Computed values

Calculations on ZrO$_2$ (P4$_2$/nmc) ((001) in-plane biaxial strain of -3%) with GGA-PBE (remark: without LO-TO splitting) yield a highest optical phonon frequency at Γ of 683 1/cm. In experiments on unstrained ZrO2 (tetragonal, P42/nmc), the highest zone-centre phonon is 648 cm⁻¹ (powder, Raman spectroscopy). Calculations on TiHfFe4 (F-43m) with PET-OMat-S (machine-learned potential) (remark: without LO-TO splitting) yield a highest optical phonon frequency at Γ of 369 1/cm. With EAM (force field), we obtain for Fe$_6$CoPt (P4/mmm) (remark: without LO-TO splitting) a highest optical phonon frequency at Γ of 325 1/cm. Calculations on GaAlNP (P3m1) ((0001) in-plane biaxial strain of -1%) with PET-OMat-S+D3(BJ) (machine-learned potential) (remark: without LO-TO splitting) yield a highest optical phonon frequency at Γ of 686 1/cm. With GGA-PBEsol, we obtain for InScN2 (P3m1) (remark: without LO-TO splitting) a highest optical phonon frequency at Γ of 561 1/cm. Calculations on TiSi (Cmmm) with GGA-PBEsol (remark: without LO-TO splitting) yield a highest optical phonon frequency at Γ of 364 1/cm. With GGA-PBEsol, we obtain for W$_3$Nb (Pm-3m) (remark: without LO-TO splitting) a highest optical phonon frequency at Γ of 227 1/cm. Calculations on GaBNP (P-6m2) (+1% (0001) biaxial strain, out-of-plane dimension fixed) with PET-OMat-S+D3(BJ) (machine-learned potential) (remark: without LO-TO splitting) yield a highest optical phonon frequency at Γ of 934 1/cm. With PET-OMat-S (machine-learned potential), we obtain for Mo$_3$Si (Fm-3m) (remark: without LO-TO splitting) a highest optical phonon frequency at Γ of 287 1/cm. With PBE+D3(BJ), we obtain for In$_2$SbI (P6$_3$mc) ((0001) in-plane biaxial strain of +2%) (remark: without LO-TO splitting) a highest optical phonon frequency at Γ of 174 1/cm. With optB86b-vdW, we obtain for In$_2$GaPSb$_2$ (I-4m2) (+2% uniaxial deformation along [001]) (remark: without LO-TO splitting) a highest optical phonon frequency at Γ of 278 1/cm. Calculations on BiCuSeO (P4/nmm) with DFT-LDA (remark: without LO-TO splitting) yield a highest optical phonon frequency at Γ of 443 1/cm.